crystal & space group & system & measured & theory & remark & result \\
\hline
monoclinic K$_6$Ti$_2$O$_7$ & P2$_1$/c, #14 & - & volume 19.16 Å³/atom (diffraction) & hybrid DFT (HSE06) & - & mean atomic volume 19.4 Å³/atom \\
CrPTe3 & C2/m & - & - & r2SCAN+rVV10 & the magnetic order is undecided & net magnetization 0.00 Bohr magnetons per atom \\
tetragonal Sc$_5$SiTe$_4$ & I4/m, #87 & - & - & r2SCAN+rVV10 & - & mean atomic volume 24.4 Å³/atom \\
tetragonal Ta$_4$N$_5$ & I4/m, #87 & - & - & isotropic Eliashberg theory in r2SCAN & - & superconducting critical temperature T$_c$ from the isotropic Eliashberg equations 11.5 K \\
trigonal Sc$_6$Zr$_2$O & P$\bar{3}$m1, #164 & - & - & DFT (r2SCAN) & - & enthalpy of formation -0.68 eV atom⁻¹ \\
ZnInGaO4 & R3m & - & - & phonons at Γ and the response to a field (r2SCAN) & - & static dielectric constant ε$_s$ (AMSET input) 10.7; effective polar phonon frequency in energy units 69 meV \\
monoclinic MgHg$_2$Te$_3$ & Cc, #9 & - & - & AMSET without the carriers' screening of phonons (r2SCAN's bands fitted to HSE06's, with spin-orbit coupling) & - & POP share of the total electron scattering rate at 300 K (pure crystal) 99 %; AMSET peak σS² along the most favourable axis divided by σS² along the least favourable axis at equal n-type doping and 300 K 1.0; maximum n-type power factor along the best axis at 300 K (AMSET) 2.5 μW/(cm K²); electrical conductivity at an electron concentration of 10¹⁹ cm⁻³ and 300 K (AMSET) 533 S/cm; AMSET-calculated mobility at 300 K for an electron concentration of 10¹⁹ cm⁻³ 333 cm2/V·s \\
elpasolite Rb$_2$KInF$_6$(100) surface & - & - & - & DFT (r2SCAN) & - & ionization potential 6.88 eV \\
tetragonal SrLa$_2$Te$_4$ & I$\bar{4}$2d, #122 & - & - & hybrid DFT (HSE06) & - & enthalpy of formation -1.89 eV atom⁻¹ \\
monoclinic Ba$_3$Cd$_2$P$_4$ & C2/m, #12 & - & - & r2SCAN+rVV10 & - & calculated density 5.12 g/cm3; decomposition energy (negative if stable) -5 meV/atom; crystal binding energy relative to isolated atoms 3.61 eV atom⁻¹ \\
Tc8Rh & I4/mmm & - & - & DFT (r2SCAN) & - & calculated density 11.52 g/cm3; decomposition energy (negative if stable) 111 meV/atom; crystal binding energy relative to isolated atoms 6.14 eV atom⁻¹; total density of states (TDOS) at E$_F$ 1.11 per eV per atom \\
CaV2O6 & C2/m & temperature: 300 & - & Boltzmann equation in r2SCAN & - & average κ$_L$ at 300 K (BTE, r2SCAN) 4.17 W/mK; r2SCAN phonon thermal conductivity κ$_{ph}$ in the direction of poorest heat conduction at 300 K 2.40 W/mK; ratio of κ$_L$ in the most conductive direction to that in the least conductive at 300 K (Boltzmann transport, r²SCAN) 2.84; average phonon broadening relative to mode frequency at 300 K from the BTE with the r2SCAN functional 3.73 %; off-diagonal share of the lattice thermal conductivity at 300 K from r2SCAN Boltzmann transport 13.40 % \\
tetragonal TiSnO$_4$ & I4$_1$md, #109 & spin-restricted & - & DFT (r2SCAN) & - & calculated density 5.66 g/cm3; crystal binding energy relative to isolated atoms 5.77 eV atom⁻¹ \\
hexagonal ordered In$_{0.25}$Al$_{0.75}$Te & P6$_3$mc, #186 & - & - & HSEsol & - & static dielectric constant ε$_0$ 8.8 \\
double perovskite Sr$_2$FeSbO$_6$ & P2$_1$/c, #14 & temperature: 300 & - & r2SCAN+U & - & four-phonon scattering fraction for heat-carrying modes at 300 K from the Boltzmann transport equation with r2SCAN+U 16.8 %; phonon mean free path at 50% cumulative lattice thermal conductivity at 300 K (BTE, r2SCAN+U) 6.1 nm \\
tetragonal Nb$_5$Si$_4$ & P4$_1$2$_1$2, #92 & - & - & DFT (r2SCAN) & - & rigidity modulus 99 GPa; Young modulus 254 GPa \\
rhombohedral Ca$_2$MnIr$_3$ & R$\bar{3}$m, #166 & - & - & DFT (r2SCAN) & - & enthalpy of formation -0.50 eV atom⁻¹ \\
hexagonal SrIn$_{12}$O$_{19}$(10$\bar{1}$3) surface & P6$_3$/mmc, #194 & - & - & r2SCAN+rVV10 & perhaps lowered by a distortion & γ$_{surf}$ 1.58 J/m2 \\
orthorhombic Y$_2$TiO$_5$ & Pnma, #62 & - & - & hybrid DFT (HSE06) & - & enthalpy of formation -3.60 eV atom⁻¹ \\
Mg5O2(AsO4)2 & P-1 & no spin & - & r2SCAN+U & - & calculated density 3.50 g/cm3 \\
orthorhombic Ag$_3$Sb & Pmmn, #59 & - & - & DFT (r2SCAN) & - & RMS Fermi velocity v$_F$,rms 6.38 10⁵ m/s; plasma frequency ω$_p$ along a 3.64 eV; plasma frequency ω$_p$ along b 3.23 eV; ω$_p$,c 3.02 eV \\
rhombohedral TlRhTe$_2$ & R$\bar{3}$m, #166 & - & - & r2SCAN+rVV10 & - & enthalpy of formation -0.36 eV atom⁻¹ \\
K2NaInSb2 & Cmce & - & - & r2SCAN+rVV10 & - & rigidity modulus 13 GPa; Young modulus 34 GPa \\
monoclinic Sc$_3$MoN$_4$ & P2/c, #13 & - & - & hybrid DFT (HSE06) & - & calculated smallest valence-to-conduction band separation at the same k-point 1.46 eV; calculated band gap with SOC 1.27 eV \\